crystal & space group & case & experiment & method & remark & result \\
\hline
GeFe2O4 & Fd-3m & - & ordered moment 3 μB (for Fe, give or take 0.1, in a non-coplanar order with six propagation vectors, by neutron diffraction, on a single crystal) & r2SCAN meta-GGA & - & electronic density of states near the Fermi level (within about 0.4 eV) 0.370 states/eV per atom; electron spin polarization in an energy window around EF -98.85 %; largest local spin magnetic moment μ_spin 3.636 Bohr magnetons \\
triclinic CuWO4 & - & - & - & SCAN & - & electronic density of states near the Fermi level (within about 0.4 eV) 0.348 states/eV per atom \\
Mn5Fe2Ni7 & No. 123 & +3.6% biaxial strain in the (001) plane & - & r2SCAN meta-GGA & - & electronic density of states near the Fermi level (within about 0.4 eV) 0.579 states/eV per atom; electron spin polarization in an energy window around EF -51.06 %; largest local spin magnetic moment μ_spin 3.922 Bohr magnetons; E_strained − E_unstrained 24.93 meV per atom; mean in-plane stress σ∥ (positive = tensile) 9.084 GPa \\
Rh6CuNiAl4 & No. 139 & +1.2% biaxial strain in the (001) plane & - & DFT (PBEsol) & - & electronic density of states near the Fermi level (within about 0.4 eV) 0.706 states/eV per atom; electron spin polarization in an energy window around EF -22.84 %; largest local spin magnetic moment μ_spin 0.794 Bohr magnetons; E_strained − E_unstrained 3.391 meV per atom; mean in-plane stress σ∥ (positive = tensile) 3.542 GPa \\
MgScTi4Ni6 & No. 139 & - & - & WC & - & electronic density of states near the Fermi level (within about 0.4 eV) 1.028 states/eV per atom \\
Zn5Ir6Al & No. 71 & +2% uniaxial strain along [100], other dimensions held & - & r2SCAN meta-GGA & - & electronic density of states near the Fermi level (within about 0.4 eV) 0.670 states/eV per atom; E_strained − E_unstrained 6.279 meV per atom; stress along the uniaxial loading direction (positive for tension) 7.272 GPa \\
ordered HfSe1.8Te0.2 & No. 156 & +2% biaxial strain in the (0001) plane & - & rev-vdW-DF2 & - & electronic density of states near the Fermi level (within about 0.4 eV) 0.191 states/eV per atom; E_strained − E_unstrained 7.126 meV per atom; mean in-plane stress σ∥ (positive = tensile) 2.320 GPa \\
AgBi2F8 & No. 12 & at 20 GPa & - & DFT-LDA & doubtful: the average over energy may be far from the value at the Fermi level itself, and can even change the other way & electronic density of states near the Fermi level (within about 0.4 eV) 0.314 states/eV per atom \\